Simulation summary

We ran r2SCAN+U on Cu$_3$Ni$_2$TaO$_6$ (C2/m) and found that its calculated band gap is 1.76 eV.
We ran HSE on Ga$_3$Al$_5$Sb$_8$ (P$\bar{4}$) and found that its calculated band gap is 1.43 eV.
When TlCaVO$_5$ (C2/c) is calculated with HSE, the calculated band gap is 3.38 eV.
We ran HSE on Ti$_2$O$_2$(SO$_4$)(OH)$_2$·2H$_2$O (C2/c) and found that its calculated band gap is 5.14 eV.
When spinel CdSc$_2$Se$_4$ is calculated with an optimally tuned hybrid with spin-orbit coupling, the calculated band gap is 1.66 eV.
When Cs$_2$RbYH$_6$ (Fm$\bar{3}$m) is calculated with HSE, the calculated band gap is 3.80 eV.
When SnMo$_2$O$_8$ (P$\bar{3}$1c) is calculated with HSE, the calculated band gap is 5.06 eV.
When Ni7Pt24Bi (Pm-3m) is calculated with r²SCAN, the calculated band gap is 0.00 eV.
When ZnAl$_3$SnP$_5$ (P1) is calculated with r²SCAN, the calculated band gap is 1.78 eV.
When Ag4Zn7Al4GeTe16 (P-4) is calculated with HSEsol, the calculated band gap is 0.93 eV.
We ran r²SCAN on Ti$_{20}$Mo$_4$N$_{23}$ (P4/mmm) and found that its calculated band gap is 0.00 eV.
We ran HSE on Li$_7$Mg$_8$Zn$_{18}$Ga$_7$O$_{40}$ (P1) and found that its calculated band gap is 3.34 eV.
We ran DD-r2SCANH with spin-orbit coupling on Sr$_3$LaH$_9$ (Pm$\bar{3}$m) and found that its calculated band gap is 1.30 eV.
When Ba2YIn2O3 (P4/nmm) is calculated with r²SCAN, the calculated band gap is 0.00 eV.
When LaZr3N5 (C2/m) is calculated with HSE, the calculated band gap is 0.51 eV.
When Cu$_3$SeBr$_2$ (Imm2) is calculated with r²SCAN, the calculated band gap is 0.00 eV.
We ran r²SCAN on Ag$_6$Re$_2$O$_8$TeSe (P2$_1$) and found that its calculated band gap is 1.62 eV.
Experimentally, Hg2Ta2O7 (Fd-3m) has a band gap of 1.8 eV (n-type electrode). When Hg$_2$Ta$_2$O$_7$ pyrochlore is calculated with HSE, the calculated band gap is 2.10 eV.
When rhombohedral NdAlO$_3$ is calculated with HSE (remark: 4f levels left out), the calculated band gap is 5.73 eV.
When KAs$_3$O$_6$ (Pa$\bar{3}$) (NSP calculation) is calculated with r²SCAN, the calculated band gap is 2.00 eV.
We ran HSE on Ta$_5$NbIr$_4$Pt$_2$Al$_4$Sb$_2$ (Amm2) and found that its calculated band gap is 0.00 eV.
When Ag$_2$Hg$_2$PdF$_{18}$ (P$\bar{3}$) is calculated with HSE, the calculated band gap is 2.77 eV.
We ran HSE on Cu3TaSeS3 (R3m) and found that its calculated band gap is 2.77 eV.
In the lab, SrCu2O2 (I41/amd) shows a band gap of 3.3 eV. We ran r²SCAN on SrCu$_2$O$_2$ (C2/m) and found that its calculated band gap is 1.35 eV.
When La$_2$Y$_{68}$Hf$_3$Mo$_{11}$O$_{144}$ (P$\bar{1}$) is calculated with HSE, the calculated band gap is 3.49 eV.
When Sr$_2$CaSbBO$_3$ (P6$_3$/mmc) is calculated with r²SCAN, the calculated band gap is 2.63 eV.
When Cu$_{10}$Al$_6$TiTe$_{16}$ (I$\bar{4}$3m) is calculated with HSE, the calculated band gap is 1.93 eV.
We ran r2SCAN+rVV10 on HgSnSe (Cmme) and found that its calculated band gap is 0.00 eV.
When NdPt$_4$In (F$\bar{4}$3m) is calculated with r²SCAN (remark: 4f levels left out), the calculated band gap is 0.00 eV.
When Ni$_9$SiB$_2$ (Pnma) is calculated with r²SCAN, the calculated band gap is 0.00 eV.
We ran r2SCAN+D4 on GeSeS (C2/c) and found that its calculated band gap is 2.12 eV.
We ran HSE on ErOF (P2$_1$/c) (remark: 4f levels left out) and found that its calculated band gap is 6.60 eV.